Formula  Space group  Case  Functional  Remark  Cell volume per atom [Å^3/atom]  expt.
CoNiSi4  R-3m  uniaxial strain ε = -0.75% along [0001]  DFT-LDA  -  12.3  -
CuIn  P4/mmm  input structure: Cmmm, No. 65  DFT (PBEsol)  -  16.7  -
ZrTi3O8  P-4m2  at 16 GPa  rigid-ion Morse (force field)  -  11.3  -
HfTi8  Amm2  -  PET-MAD-S 1.6 (machine-learned potential)  -  17.7  -
BiRuO3  R3c  -  WC  -  11.9  -
AlB2-type yttrium diboride  P6/mmm  -  rSCAN  -  12.1  volume = 11.98 Å³/atom (diffraction)
Au4CuIn2Sn  Pmm2  -  PET-OMat-S (machine-learned potential)  -  20.6  -
Hf3ZrN4  Pm-3m  -  DFT-LDA  -  11.2  -
Pb7S4Se3  R-3m  R-3m chemical order, 14% hetero-pairs  PET-OMat-S (machine-learned potential)  -  28.3  -
hexagonal cadmium selenide  -  -  DFT (PBE)  -  29.8  volume = 28.05 Å³/atom (diffraction)
CoW3  Fm-3m  -  DFT-LDA  -  14.1  -
tetragonal perovskite strontium hafnate  -  -  DFT (PBE)  -  14.1  -
TaNb2Ni3  Pmma  -  DFT (PBE)  -  14.4  -
ZnSnO3 (zinc metastannate)  Cm  -  DFT (PBEsol)  doubtful  11.8  -
Zr3V3C4  P3m1  -  PET-OMat-S (machine-learned potential)  -  13.3  -
PdMnS2  Pmm2  -  DFT (PBEsol)  not the ground state  18.2  -